Calculated properties

compound	symmetry	case	functional	result	expt.
AlTaO₄	I4₁md, tetragonal	temperature: 300	Boltzmann equation in r2SCAN	average lattice thermal conductivity at 300 K (r2SCAN) 10.9 W/(m K); r2SCAN BTE phonon thermal conductivity κ_ph in the direction of poorest heat conduction at 300 K 10.29 W/(m K); r2SCAN Boltzmann-transport lattice thermal conductivity anisotropy (highest/lowest direction) at 300 K 1.09; mean relative phonon linewidth at 300 K (BTE, r2SCAN) 1.9 %; coherence fraction κ_C/(κ_P + κ_C) at 300 K from r2SCAN BTE calculations 4 %	AlTaO4 (C2/m): thermal conductivity = 3.9 W/(m K) (polycrystal, 94.5% dense, 298 K, laser flash with DSC heat capacity)
YZn3N3	P63/mmc	temperature: 300	Boltzmann equation in r2SCAN	average lattice thermal conductivity at 300 K (r2SCAN) 6.5 W/(m K); r2SCAN BTE phonon thermal conductivity κ_ph in the direction of poorest heat conduction at 300 K 5.04 W/(m K); r2SCAN Boltzmann-transport lattice thermal conductivity anisotropy (highest/lowest direction) at 300 K 1.42; mean relative phonon linewidth at 300 K (BTE, r2SCAN) 2.6 %; coherence fraction κ_C/(κ_P + κ_C) at 300 K from r2SCAN BTE calculations 5 %	-
Rb₂PoO₃	P2₁/c, monoclinic	temperature: 300	Boltzmann equation in r2SCAN	average lattice thermal conductivity at 300 K (r2SCAN) 0.94 W/(m K); r2SCAN BTE phonon thermal conductivity κ_ph in the direction of poorest heat conduction at 300 K 0.77 W/(m K); r2SCAN Boltzmann-transport lattice thermal conductivity anisotropy (highest/lowest direction) at 300 K 1.38; mean relative phonon linewidth at 300 K (BTE, r2SCAN) 4.9 %; coherence fraction κ_C/(κ_P + κ_C) at 300 K from r2SCAN BTE calculations 20 %	-
Ho₃BiO₃	C2/m, monoclinic	temperature: 300	Boltzmann equation in r2SCAN	average lattice thermal conductivity at 300 K (r2SCAN) 1.99 W/(m K); r2SCAN BTE phonon thermal conductivity κ_ph in the direction of poorest heat conduction at 300 K 1.51 W/(m K); r2SCAN Boltzmann-transport lattice thermal conductivity anisotropy (highest/lowest direction) at 300 K 1.76; mean fractional phonon linewidth ⟨Γ/ω⟩ at T = 300 K from r²SCAN 4.3 %; coherence fraction κ_C/(κ_P + κ_C) at 300 K from r2SCAN BTE calculations 12 %	-